YInAl2N4 (yttrium indium aluminum nitride) in I-4
functional: LDA
remark: doubtful
harmonic average of the effective mass of holes over crystal directions: 1.351 mₑ

CaInO2Cl in C2/m
functional: revM11
theoretical band gap Eg: 9.8 eV

Rb3Cl2Br in P-3m1
functional: PBEsol
remark: doubtful
harmonic average of the effective mass of holes over crystal directions: 2.351 mₑ

Mo2WSe6 (molybdenum tungsten selenide) in Cm, P = 0.5 GPa
functional: r2SCAN+D3(BJ)
atomic volume: 20 A^3/atom

CrP (chromium phosphide) in Cmcm
functional: HSE06
average DOS within approximately ±0.2 eV of the Fermi level: 0.574 states/eV per atom
average Fermi velocity: 3.507 10⁵ m/s

SbGaTe3 in P21/m
functional: LDA
remark: without LO-TO splitting
highest phonon wavenumber at q = 0 (without LO–TO splitting): 213 1/cm

ordered Ba0.25Ca0.75S in Cmmm, [001], [100] shear strain component = +4.5%
functional: PBEsol
static dielectric constant κ: 15

wurtzite gallium phosphide in P63mc, -0.75% biaxial strain parallel to (11-20)
functional: WC
theoretical direct gap Eg,dir: 1.204 eV
measured: GaP (P63mc): band gap 2.19 eV (nanostructure, film, 10 K, photoluminescence excitation)

N in P-1
functional: r2SCAN+D3(BJ)
remark: doubtful
atomic volume: 21 A^3/atom

BeCd3Se4 in I-42m
functional: HSE06
formation energy: -0.8 eV atom⁻¹

intermetallic ReRh2 in Cmcm, -1% biaxial strain parallel to (010)
functional: HSE06
theoretical band gap Eg: 0.0 eV

half-Heusler lithium zinc arsenide in F-43m, [110] axis strained uniaxially by -2%
functional: HSE06
theoretical band gap Eg: 1.5 eV
measured: unstrained LiZnAs (F-43m): band gap 1.51 eV

LaPt2PdSi2 (lanthanum platinum palladium silicide) in P-3m1
functional: r2SCAN
formation energy: -1.0 eV atom⁻¹

AgCuBr6 in P312
functional: LDA
formation energy: -0.5 eV atom⁻¹

NiAg5 in Cmmm, +1.5% biaxial strain in the (001) plane
functional: LDA
average DOS within approximately ±0.2 eV of the Fermi level: 0.389 states/eV per atom

CaCdGe (calcium cadmium germanide) in P4/nmm
functional: PBEsol
average DOS within approximately ±0.4 eV of the Fermi level: 0.257 states/eV per atom

Zn2Lu2AsSbO2 in P4mm
functional: PET-MAD-S 1.6 (machine-learned potential)
atomic volume: 18 A^3/atom

intermetallic LiHfIrSn in F-43m
functional: PET-OMAD-S (machine-learned potential)
lowest zone-center optical phonon frequency (negative if imaginary): 135.6 1/cm

orthorhombic PdTi martensite, (100) plane strained biaxially by +2.4%, remaining dimensions unchanged
functional: HSE06
average DOS within approximately ±0.2 eV of the Fermi level: 0.775 states/eV per atom
average Fermi velocity: 3.665 10⁵ m/s
strain energy Es: 19.22 meV/atom
mean in-plane stress σ∥ (positive = tensile): 7.735 GPa

Cs3SO4Br in P-43m
functional: DD-RSH-CAM
theoretical band gap Eg: 8.0 eV

NaSr2AcTe2Se2 in P2/m, +3% uniaxial strain along [010]
functional: LAK
strain energy Es: 5.752 meV/atom
σ (uniaxial, tension positive): 1.743 GPa

CsLiPdF6 in P312
functional: PET-OMAD-S (machine-learned potential)
lowest zone-center optical phonon frequency (negative if imaginary): 48.76 1/cm

intermetallic HfCrPt4 in Pmmm, fixed HfMoPt4 cell
functional: rev-vdW-DF2
average DOS within approximately ±0.2 eV of the Fermi level: 0.763 states/eV per atom
electron spin polarization in an energy window around EF: 24.79 %
largest single-site spin moment (m_max): 2.146 μB

intermetallic TiCo2Al in Fm-3m, fixed TiAg2Al cell
functional: r2SCAN
remark: doubtful
theoretical band gap Eg: 0.0 eV